DFT results

compound & space group & system & method & remark & conduction band minimum below the vacuum level [eV] & measured \\
\hline
GaPN$_{2}$O(010) surface & Cm & 17.6 Å thick film & DFT (PBEsol) & - & 4.30 & - \\
AgLiS(100) surface & Cmcm & 4.5 Å thick film & DFT (PBE) & - & 3.00 & - \\
zinc-blende GaP & F-43m & (110) surface, 7.7 Å film & HSE06@PBE & - & 3.88 & electron affinity 3.45 eV (single crystal, (110) face, cleaved surface, approximate preliminary value, photoemission) \\
MgGeN2 & P3m1 & (11-20) surface, 8.0 Å film & PBEsol+D3 & - & 4.02 & - \\
GaAl$_{4}$As$_{4}$Sb(11-20) surface & R3m & 8.3 Å thick film & DFT (PBE) & - & 4.13 & - \\
2H-WTe$_{2}$ & P6$_{3}$/mmc & two-dimensional (2D) nanosheet, thickness of 4 layers & r2SCAN meta-GGA & - & 3.73 & - \\
BiTeCl & P63mc & sheet, 2 layers & HSE06@PBE & doubtful & 5.55 & - \\
CdMnS$_{2}$(11-20) surface & R3m & 4.1 Å thick film & HSE06 hybrid DFT & not the ground state & 3.46 & - \\
B1 AlN(001) surface & - & 8.1 Å thick film & DFT (PBEsol) & - & 1.51 & AlN (wurtzite, P63mc): electron affinity 1.9 eV (298 K) \\
NaCl-type SnSe(110) surface & - & 12.6 Å thick film & DFT-LDA & - & 4.31 & SnSe (orthorhombic (GeS-type, Pnma)): electron affinity 4.03 eV ((100) face, photoemission plus optical absorption) \\
GaS & R-3m & two-dimensional (2D) nanosheet, thickness of 3 layers & revPBE+D3(BJ) & - & 3.72 & - \\
alpha-PbO & P4/nmm & sheet, 3 layers & HSE06@PBE & - & 2.40 & - \\
InGaSe$_{2}$ & R3m & two-dimensional (2D) nanosheet, thickness of 4 layers & rVV10 & doubtful & 4.91 & - \\
2H-GaSb(11-20) surface & - & 10.8 Å thick film & DFT (PBEsol) & - & 3.89 & GaSb (zinc blende, F-43m): electron affinity 4.06 eV \\
chalcopyrite MgSiN$_{2}$(110) surface & - & 6.5 Å thick film & HSE06@PBE & - & 2.58 & - \\
WS$_{2}$ & P6$_{3}$/mmc & two-dimensional (2D) nanosheet, thickness of 3 layers & HSE06@PBE & - & 3.69 & WS2 (R3m): electron affinity 3.62 eV (film, 1 layer, inverse photoemission with UPS) \\
rh-In$_{2}$O$_{3}$(0001) surface & - & 7.3 Å thick film & DFT (PBEsol) & - & 5.11 & In2O3 (Ia-3): electron affinity 4.5 eV \\
InGaAsP(11-20) surface & P3m1 & 8.3 Å thick film & r2SCAN+D4 & - & 3.80 & - \\
Pb$_{3}$Cd$_{2}$Te$_{5}$(100) surface & C2/m & 12.8 Å thick film & DFT (PBEsol) & - & 4.22 & - \\
GeSiO$_{4}$(100) surface & Cmmm & 12.3 Å thick film & DFT (PBE) & - & 5.42 & - \\
SrHBr(100) surface & P4/nmm & 10.5 Å thick film & HSE06@PBE & - & 1.27 & - \\
TiSn$_{2}$Se$_{6}$ & C2/m & two-dimensional (2D) nanosheet, thickness 1 layer & r2SCAN meta-GGA & - & 5.78 & - \\
Sb$_{2}$S$_{3}$ & - & two-dimensional (2D) nanosheet & HSE06@PBE & - & 4.02 & - \\
alpha-cristobalite-like CO$_{2}$(100) surface & - & 6.0 Å thick film & DFT-LDA & - & 3.93 & - \\